Calculations on AlNbO₄ (Cmmm) (+3% uniaxial strain along [100]) with r2SCAN yield a strain energy of 16.07 meV atom⁻¹ and a σ_uniaxial (tensile > 0) of 16.66 GPa.
With r2SCAN, we obtain for Ag₂GaBTe₃Se (P1) a volume of 26.0 Å³ per atom.
Calculations on BeMn3Se4 (Cm) with HSE06 yield an E_form of -0.96 eV atom⁻¹.
With LDA, we obtain for CdHg₃SeTe₃ (Amm2) an E_form of -0.21 eV atom⁻¹.
With HSE06, we obtain for C11b HfPd₂ a DOS within ~0.2 eV of E_F of 0.490 states/eV per atom and a Fermi velocity averaged over the Fermi surface of 4.783 10⁵ m/s.
Calculations on AlAsO4 (P2/c) with HSE06 yield a compression modulus of 251 GPa. As measured, AlAsO4 (trigonal, P3121) has a bulk modulus of 36 GPa.
Calculations on W₂RhAg (I4/mmm) with r2SCAN yield a DOS within ~0.2 eV of E_F of 0.874 states/eV per atom, a Fermi velocity averaged over the Fermi surface of 3.661 10⁵ m/s, an orientationally averaged unscreened plasma frequency of 5.160 eV, an ab-plane unscreened plasma frequency of 5.456 eV, an unscreened plasma frequency along c of 4.511 eV and a bulk resistivity × MFP, directional mean of 9.582 10⁻¹⁶ Ω m².
Calculations on As₄Se₃ (Pnma) with r2SCAN+D3(BJ) yield an a-axis lattice constant of 9.483 Å, a unit-cell edge length b of 7.987 Å, a c of 10.50 Å, a theoretical density of 4.481 g/cm^3 and a nearest-neighbor distance averaged over all atoms of 2.360 Å. When it is measured, a = 9.46, b = 7.97, c = 10.47 Å (on the paper's own axes).
With r2SCAN, we obtain for SrInClBr₂ (P2₁/m) (+2.4% biaxial strain in the (001) plane, other dimensions held) an ε(0) of 10.5.
Calculations on LiTaPtCd (F4̄3m) with r2SCAN yield a calculated minimum vertical band gap of 1.394 eV.
Calculations on CsRbHCl (R3m) (+1.6% biaxial strain in the (0001) plane) with r2SCAN yield a strain energy of 0.981 meV atom⁻¹ and an average in-plane stress (σ_xx + σ_yy)/2 (tensile > 0) of 0.278 GPa.
Calculations on CoNi5Al2 (I4/mmm) with PET-OMat-S (machine-learned potential) yield a VRH shear modulus G of 77.56 GPa, an E_Hill of 203.4 GPa, a maximum phonon frequency at Γ (simulation cell) of 350.3 cm^-1, an excess enthalpy over a mechanical mixture of Pm3̄m Ni₃Al and Pm3̄m Co₃Al of 13.72 meV atom⁻¹, a ν (Hill average) of 0.311 and a longitudinal sound speed in the polycrystalline material of 6.146 km/s.
Calculations on Ti2CO (P-3m1) with LDA yield a volume of 9.5 Å³ per atom.
Calculations on ReWS₃Se (P3m1) with HSE06+D3(BJ) yield a calculated band-gap energy of 0.00 eV.
Calculations on Ba₂InSn₃ (Cm) with PBEsol yield an avg. NN distance at the Sn site (4 neighbors) of 3.089 Å.
With GW (G0W0@r2SCAN), we obtain for KMgBi (P4/nmm) (at 8 GPa) a calculated band-gap energy of 2.17 eV. Experimentally, KMgBi (P4/nmm) at ambient pressure has a band gap of 0.02 eV (single crystal, 5.2 K, scanning tunnelling spectroscopy).